Mg₃Zn₃SSe₅ (#8), under biaxial strain of +0.75% in the (001) plane | r²SCAN | lattice constant a: 7.088 Å | lattice constant b: 12.28 Å | lattice constant c: 7.042 Å | density: 4.002 g/cm³ | mean distance to the nearest neighbour: 2.460 Å | shortest distance from Zn to its first shell of neighbours: 2.400 Å
Pt₄SSe₃Te₄ (#156) | PBE+D3(BJ) | lattice constant a: 3.898 Å | lattice constant c: 19.48 Å | density: 10.11 g/cm³ | mean distance to the nearest neighbour: 2.598 Å | shortest distance from Se to its first shell of neighbours: 2.552 Å | longest distance from Se to its first shell of neighbours: 2.579 Å
AlCu (P4/nmm) | PBEsol | lattice constant a: 3.205 Å | lattice constant c: 5.191 Å | density: 5.638 g/cm³ | mean distance to the nearest neighbour: 2.513 Å; vs expt.: AlCu (body-centered orthorhombic): density = 5.13 g/cm³
hafnium diselenide (HfSe₂) (#14), under biaxial strain of -2% in the (100) plane | PBE | lattice constant a: 6.510 Å | lattice constant b: 6.560 Å | lattice constant c: 6.562 Å | density: 8.074 g/cm³ | mean distance to the nearest neighbour: 2.644 Å | shortest distance from Hf to its first shell of neighbours: 2.595 Å; vs expt.: unstrained HfSe2 (P-3m1): density = 7.46 g/cm³
Fe₄O₃S₃ (#155) | PBE (remark: not the ground state; doubtful: the run may have ended in a false, metastable or unconverged electronic or spin state) | lattice constant a: 5.292 Å | lattice constant c: 15.22 Å | density: 4.960 g/cm³ | mean distance to the nearest neighbour: 2.068 Å | shortest distance from O to its first shell of neighbours: 2.007 Å | longest distance from O to its first shell of neighbours: 2.041 Å
AlBN₂ (#115) | PBEsol | lattice constant a: 2.796 Å | lattice constant c: 4.126 Å | density: 3.389 g/cm³ | mean distance to the nearest neighbour: 1.693 Å | shortest distance from B to its first shell of neighbours: 1.643 Å | longest distance from B to its first shell of neighbours: 1.643 Å
MnFe3B4 (Pm) | PBE | lattice constant a: 4.032 Å | lattice constant b: 2.956 Å | lattice constant c: 5.410 Å | density: 6.844 g/cm³ | mean distance to the nearest neighbour: 1.968 Å | β of the conventional cell: 90.07 °
Al2PAs (P3m1), at 1 GPa | PBE | lattice constant a: 3.947 Å | lattice constant c: 12.97 Å | density: 3.034 g/cm³ | mean distance to the nearest neighbour: 2.407 Å | shortest distance from P to its first shell of neighbours: 2.383 Å | longest distance from P to its first shell of neighbours: 2.402 Å
B-tantalum(V) oxide, under biaxial strain of +1.2% in the (001) plane | r²SCAN | lattice constant a: 13.00 Å | lattice constant b: 4.931 Å | lattice constant c: 5.492 Å | density: 8.588 g/cm³ | mean distance to the nearest neighbour: 1.903 Å | shortest distance from Ta to its first shell of neighbours: 1.847 Å; vs expt.: Ta2O5 (C2/c): a = 12.785, b = 4.854, c = 5.528 Å (X-ray powder diffraction, on the paper's own axes); unstrained Ta2O5 (phase not stated): density = 8.2 g/cm³ (printed as specific gravity)
WMoTe₄, nanosheet | PBEsol | lattice constant a: 3.412 Å | lattice constant b: 6.258 Å | mean distance to the nearest neighbour: 2.720 Å | height between the outermost atoms: 4.132 Å
shandite-type Ni₃Sn₂S₂, at 15 gigapascals | PBEsol | lattice constant a: 5.158 Å | lattice constant c: 12.73 Å | density: 8.116 g/cm³ | mean distance to the nearest neighbour: 2.273 Å | shortest distance from S to its first shell of neighbours: 2.149 Å | longest distance from S to its first shell of neighbours: 2.149 Å; vs expt.: Ni3Sn2S2 (R-3m) at ambient pressure: a = 5.465, c = 13.196 Å (powder X-ray diffraction); Ni3Sn2S2 (rhombohedral, R-3m) at ambient pressure: density = 6.97 g/cm³ (calculated from X-ray cell)
AlN (P63/mmc) | PBEsol | lattice constant a: 2.838 Å | lattice constant c: 4.860 Å | density: 4.015 g/cm³ | mean distance to the nearest neighbour: 2.040 Å | shortest distance from N to its first shell of neighbours: 2.040 Å | longest distance from N to its first shell of neighbours: 2.040 Å; vs expt.: AlN (P63mc): density = 3.255 g/cm³ (ceramic, 98-99.8% purity)